Simulation summary

Formula  Space group  Case  experimental value  Theory  Remark  Highest phonon wavenumber at q = 0 (without LO–TO splitting) [cm⁻¹]
ordered K1.5Na0.5SeO3  P-3, trigonal  -  -  SevenNet-0 (machine-learned potential)  without LO-TO splitting  791
Ti2SiGe  P-6m2  -  -  optB88-vdW  without LO-TO splitting  378
hexagonal-diamond Ge  P63/mmc  -1% uniaxial strain along [11-20]  unstrained Ge (4-layer polytype, P63/mmc): highest zone-centre phonon 299 cm⁻¹ (powder, Raman)  revPBE  without LO-TO splitting  279
Ge5Si3  P3m1  +2.4% uniaxial strain along [1-100]  -  PET-MAD-S 1.6 (machine-learned potential)  without LO-TO splitting  475
ordered InP0.5As0.25Sb0.25  P-4m2, tetragonal  -0.75% biaxial strain in the (001) plane  -  PBE+D3(BJ)  without LO-TO splitting  309
1T-S2Ta  -  at 4 GPa  S2Ta (2H, P63/mmc) at ambient pressure: highest zone-centre phonon 400 cm⁻¹ (Raman spectroscopy)  DFT (LDA)  without LO-TO splitting  400
arsenolite (As2O3)  Fd-3m  -  As2O3 (P21/c): highest zone-centre phonon 814 cm⁻¹ (Raman)  CHGNet 0.3.0+D3(BJ) (machine-learned potential)  without LO-TO splitting  575
ordered W0.5Mo0.5Se2  P-6m2, hexagonal  -  -  LDA+SOC  without LO-TO splitting  355
trigonal Te  P3121, trigonal  -1.5% biaxial strain in the (0001) plane  unstrained Te (P3221): highest zone-centre phonon 141 cm⁻¹ (Raman at room temperature)  PET-OMat-S+D3(BJ) (machine-learned potential)  without LO-TO splitting  134
Al3Sb4Y  Pmm2, orthorhombic  -  -  PET-MAD-S 1.6 (machine-learned potential)  without LO-TO splitting  351
TiSi2O6  C222  at 2 GPa  -  MACE-MPA-0 (machine-learned potential)  without LO-TO splitting  1121
Li2O3Se  Cc, monoclinic  -  -  DFT (LDA)  without LO-TO splitting  792
ordered PtGe0.25Si0.75  Pm, monoclinic  -  -  PET-OMat-S (machine-learned potential)  without LO-TO splitting  392
pyrite-type AlHO2  -  started as P213  AlHO2 (boehmite, orthorhombic, Cmc21): highest zone-centre phonon 3290 cm⁻¹ (powder, 300 K, FTIR)  DFT (PBEsol)  without LO-TO splitting  1607
zinc-blende InP  F-43m  +2% biaxial strain in the (001) plane, other dimensions held  unstrained InP (zinc blende, F-43m): highest zone-centre phonon 305 cm⁻¹ (single crystal, 300 K, Raman scattering)  GFN1-xTB (tight binding)  without LO-TO splitting  311
ordered HgSe0.75Te0.25  P3m1, trigonal  -  -  SevenNet-0+D3(BJ) (machine-learned potential)  without LO-TO splitting  167
ClLi  Fm-3m, cubic  on the lattice of LiBr  ClLi (Fm-3m): highest zone-centre phonon 201 cm⁻¹ (film, far-infrared transmission)  PBE+D3(BJ)  without LO-TO splitting  45
delafossite CuO2Y  R-3m, rhombohedral  +1% uniaxial strain along [0001]  -  DFT (PBEsol)  without LO-TO splitting  664
Ir3O8Ta  Cmmm, orthorhombic  -  -  PET-OMat-S (machine-learned potential)  without LO-TO splitting  784
AsNbPV  Imm2, orthorhombic  -  -  PET-OMat-S (machine-learned potential)  without LO-TO splitting  365
CdHgS2  P-4m2  -2.25% biaxial strain in the (001) plane  -  DFT (PBEsol)  without LO-TO splitting  288
CsCl-type CaTl  Pm-3m, cubic  +1.12% shear strain between [001] and [110]  -  DFT (r2SCAN)  without LO-TO splitting  134
S2W  -  atomically thin sheet  -  DFT (r2SCAN)  without LO-TO splitting  437
ordered Ge0.125Si0.875  P-43m, cubic  -2% uniaxial strain along [111]  -  MACE-MPA-0 (machine-learned potential)  without LO-TO splitting  422
PtRuTiW  P4mm, tetragonal  -  -  DFT (PBE)  without LO-TO splitting  252
C2VZr  P4/mmm, tetragonal  -  -  PET-OMAD-S (machine-learned potential)  without LO-TO splitting  721
cubic perovskite BaMoO3  Pm-3m, cubic  -  -  WC  without LO-TO splitting  567
AgTh2  I4/mcm, tetragonal  -  -  DFT (r2SCAN)  without LO-TO splitting  149
As3Ga2In  P3m1, trigonal  -  -  PET-MAD-S 1.6+D3(BJ) (machine-learned potential)  without LO-TO splitting  258
LaScO3  P3m1  on the lattice of LaYO3  -  DFT (PBE)  without LO-TO splitting  582
Ge3Hf3N8  Cc, monoclinic  -  -  SevenNet-0 (machine-learned potential)  without LO-TO splitting  809
CNTiW  R3m, rhombohedral  -  -  PW91  without LO-TO splitting  692